Calculated properties

Q: What does hybrid DFT (HSE06) give for YFeTl<sub>5</sub> (I4/mmm)?
A: The calculated energy band gap is 0.00 eV.

Q: What does GW (G0W0 from r2SCAN) give for Bi2WO6 (C2/m) (-4.5% uniaxial strain along [010], other dimensions held)?
A: The calculated energy band gap is 3.15 eV.

Q: What does vdW-DF3-opt2 give for wurtzite CdTe (sheared by +2.4% between the [11-20] and [1-100] axes)?
A: The calculated energy band gap is 0.49 eV.
Experimentally, CdTe (P63mc) has a band gap of 1.47 eV (film, UV-Vis absorption).

Task: estimate the r2SCANh result for C<sub>12</sub>H<sub>14</sub>N<sub>4</sub>O<sub>2</sub> (P2<sub>1</sub>/c) (external pressure of 4.5 GPa).
Answer: calculated energy band gap 3.91 eV

Q: What does DFT (PBEsol) give for Zr<sub>2</sub>W<sub>3</sub>TiC<sub>6</sub> (P4mm) (+2% biaxial (100) strain at constant perpendicular cell length)?
A: The calculated energy band gap is 0.00 eV.

Q: What does HSE06+D3(BJ) give for C<sub>6</sub>H<sub>6</sub>N<sub>2</sub>OS<sub>2</sub> (P2<sub>1</sub>) (external pressure of 1 GPa)?
A: The calculated energy band gap is 2.67 eV.

Q: What does DFT (r2SCAN) give for Hf<sub>9</sub>Ta<sub>2</sub>NbO<sub>3</sub> (P-3m1)?
A: The calculated energy band gap is 0.00 eV.

Q: What does hybrid DFT (HSE06) give for YIn<sub>5</sub>AlN<sub>7</sub> (R3m) (under biaxial strain of +2% in the (0001) plane)?
A: The calculated energy band gap is 1.45 eV.

Task: estimate the mBJ result for CaY<sub>2</sub>ZrO<sub>6</sub> (R3).
Answer: calculated energy band gap 5.80 eV

Task: estimate the HSE06+D3(BJ) result for AgCuS (Ima2).
Answer: calculated energy band gap 1.13 eV
As measured, AgCuS (room-temperature orthorhombic (beta), Cmc21) has a band gap of 0.9 eV (optical diffuse reflectance).

Q: What does mBEEF give for Mn4HgO5 (I4/m) (spins ferromagnetic)?
A: The calculated energy band gap is 0.00 eV.

Q: What does hybrid DFT (HSE06) give for CsKNa<sub>2</sub>Te<sub>2</sub> (Pmma)?
A: The calculated energy band gap is 2.63 eV.

Task: estimate the hybrid DFT (HSE06) result for HgSe (P3<sub>2</sub>21) (ε_[1-100] = +0.8%, uniaxial).
Answer: calculated energy band gap 2.06 eV
In the lab, unstrained HgSe (F-43m) shows a band gap of 0.0 eV (zero-gap material).

Q: What does HISS give for Ca<sub>3</sub>Zn<sub>3</sub>Hg (Imm2)?
A: The calculated energy band gap is 0.00 eV.

Q: What does hybrid DFT (HSE06) give for Y<sub>12</sub>AlSn<sub>3</sub> (P4/mmm)?
A: The calculated energy band gap is 0.00 eV.

Task: estimate the r2SCAN+SOC result for tetragonal scheelite BiVO4 (I41/a) (+1.6% biaxial strain in the (001) plane).
Answer: calculated energy band gap 2.29 eV